Computed values

Formula  Symmetry  Case  Theory  Remark  Result  experiment
Suzuki phase Na₆MnCl₈  -  -  HSE06 hybrid DFT  -  calculated max. energy gap near E_F 5.285 eV; calculated HOMO-LUMO gap 5.285 eV; highest spin moment of any atom 4.554 μ_B  -
Ga₂CS  No. 156  point defect Si_Ga (3-fold site), 1 in every 18, with +2% equibiaxial strain parallel to (0001) in the ordered crystal's frame  GGA-PBEsol  -  calculated max. energy gap near E_F 0.905 eV; calculated HOMO-LUMO gap 0.000 eV  -
Al4TaNb3O16  Immm  -  GGA-PBEsol  -  calculated max. energy gap near E_F 1.490 eV; calculated HOMO-LUMO gap 1.490 eV  -
ordered Mo₀.₅W₀.₅Se₂  No. 187  -  HSE03  doubtful: the step to a band edge, which was taken from another method's bands, may not hold here  calculated max. energy gap near E_F 1.111 eV; calculated HOMO-LUMO gap 1.111 eV  Mo0.5W0.5Se2 (monolayer, P63/mmc): optical gap 1.57 eV (monolayer, 300 K, photoluminescence)
W₂Mo₂SSe₇  No. 156  -  GFN1-xTB (tight binding)  -  calculated max. energy gap near E_F 0.523 eV; calculated HOMO-LUMO gap 0.523 eV  -
KLaTi₂O₆  No. 38  -  DFT-LDA  -  calculated max. energy gap near E_F 1.968 eV; calculated HOMO-LUMO gap 1.968 eV  -
ordered Mg₀.₅Zn₀.₅O  No. 166  biaxially strained by -1.5% in the (0001) plane ({111} in cubic notation)  B3LYP+D3(BJ)  -  calculated max. energy gap near E_F 5.000 eV; calculated HOMO-LUMO gap 5.000 eV  Mg0.5Zn0.5O (alloy, P63mc): band gap 4.5 eV (film)
ordered AlP₀.₅As₀.₅  No. 160  point defect V_Al⁰ (next to 3 As and 1 P), +1% biaxial strain in the (0001) plane (cubic {111}), 64-atom supercell  HSEsol  -  calculated max. energy gap near E_F 0.977 eV; calculated HOMO-LUMO gap 0.594 eV; total spin moment per cell 3 μ_B; highest spin moment of any atom 0.281 μ_B  -
Sn2S3Se  P3m1  under +1% of biaxial strain in the (0001) plane  SCAN  -  calculated max. energy gap near E_F 0.950 eV; calculated HOMO-LUMO gap 0.950 eV  -
TiSiO₄  No. 187  -  GGA-PBEsol  -  calculated max. energy gap near E_F 3.768 eV; calculated HOMO-LUMO gap 3.768 eV  -
pyrochlore La₂Sn₂O₇  -  point defect V_O⁰ (next to 4 La), calculated in a cell of 44 atoms  r2SCANh  doubtful: the run may have ended in a false, metastable or unconverged electronic or spin state  calculated max. energy gap near E_F 3.074 eV; calculated HOMO-LUMO gap 0.000 eV; total spin moment per cell 0.500 μ_B; highest spin moment of any atom 0.030 μ_B  undoped La2Sn2O7 (pyrochlore, Fd-3m): band gap 4.5 eV
Ag₂InGaSe₄  No. 5  (110) biaxial strain, ε_∥ = +2.4%  HSE06@PBE  -  calculated max. energy gap near E_F 0.784 eV; calculated HOMO-LUMO gap 0.784 eV  unstrained AgGa0.5In0.5Se2 (alloy, I-42d): band gap 1.4 eV (optical transmission edge)